DFT results

## CuNiGe3O8 [Cm], -2.25% biaxial strain in the (100) plane
HISS results
calculated band gap: 4.7 eV

## AuAlS₂ [R-3m]
DFT (PBEsol) results
static permittivity: 11

## hexagonal GaP, -1.5% (10-10) biaxial strain
PET-OMat-S (machine-learned potential) results
volume: 20 Å³ per atom
experiment: unstrained GaP (F-43m): volume 20.24 Å³/atom (diffraction)

## TlTaF₆ [R-3]
DFT (PBEsol) results
remark: doubtful
mean electron mass: 2.99 electron masses

## AgIrS2 [R-3m], on the lattice of AuIrS2
optB88-vdW results
calculated smallest direct gap: 1.113 eV

## SnTe₂ [R-3m], with the lattice vectors of ZrTe₂
r²SCAN+D3(BJ) results
mean distance to the nearest neighbour: 2.922 Å
mean distance from the Sn site to its 6 nearest neighbours: 2.923 Å

## In₂CF₂ [P-3m1]
r2SCAN meta-GGA results
energy of formation: -1.0 eV per atom

## CdZnSi₂SbP₃ [P1], at a pressure of 4 GPa
MACE-MPA-0 (machine-learned potential) results
volume: 22 Å³ per atom